DFT results

[DD-RSH-CAM] SrCu2O4 [I41/a], S substituting for O, 1 in 16: calculated maximum bandgap in the neighbourhood of the Fermi energy = 2.278 eV, calculated energy gap between occupied and unoccupied states = 2.278 eV
[HSE06] Bi4Si3O12 [I-43d], Hf substituting for Bi, 1 out of 8: calculated maximum bandgap in the neighbourhood of the Fermi energy = 3.633 eV, calculated energy gap between occupied and unoccupied states = 0.000 eV, total spin moment per cell = 1 μ_B, maximum atom-resolved spin moment = 0.060 μ_B [experiment: undoped Bi4Si3O12 (I-43d): optical gap = 4.35 eV (single crystal, transmission cut-off wavelength)]
[rVV10] CrAgO3F [C2/m], S substituting for O (1-fold site), 1 out of 12 (remark: doubtful): calculated maximum bandgap in the neighbourhood of the Fermi energy = 1.053 eV, calculated energy gap between occupied and unoccupied states = 1.053 eV
[r2SCAN+rVV10] Zn5Cd2S6Se [R3m]: calculated maximum bandgap in the neighbourhood of the Fermi energy = 1.236 eV, calculated energy gap between occupied and unoccupied states = 1.236 eV
[rMS-RPBEl] Fe2HfGe [Fm-3m]: calculated maximum bandgap in the neighbourhood of the Fermi energy = 0.629 eV, calculated energy gap between occupied and unoccupied states = 0.629 eV
[HSE06] Zr2Se3Te, neutral Zr vacancy (next to 4 Se and 2 Te) in a sheet, simulation box of 24 atoms: calculated maximum bandgap in the neighbourhood of the Fermi energy = 1.417 eV, calculated energy gap between occupied and unoccupied states = 1.417 eV
[LDA] Ca2SiS4 [Fddd], Y substituting for Ca, 1 in 8 (remark: doubtful): calculated maximum bandgap in the neighbourhood of the Fermi energy = 2.183 eV
[r2SCAN+rVV10] stannite ZnCu2SiTe4: calculated maximum bandgap in the neighbourhood of the Fermi energy = 0.485 eV, calculated energy gap between occupied and unoccupied states = 0.485 eV [experiment: band gap = 1.47 eV (stannite, 300 K, direct)]